{"compound": "GaAlO3", "space_group": "R-3c", "method": "PBE0@PBE", "theoretical direct band gap [eV]": 5.477, "expt.": "GaAlO3 (alloy, R-3c): band gap = 6.45 eV (film, XPS energy-loss onset)"}
{"compound": "Eu₄In₂C", "space_group": "I4₁/amd, no. 141", "method": "PBE+U", "maximum atom-resolved spin moment [μB]": 6.760}